{"compound": "fluorite-type PtSn2", "method": "GGA-PBEsol", "atomic volume [Å³ per atom]": 22.4, "expt.": "volume = 22.25 Å³/atom (diffraction)"}
{"compound": "Ca3ScNSb2", "space_group": "Immm", "method": "GAM", "atomic volume [Å³ per atom]": 25.3}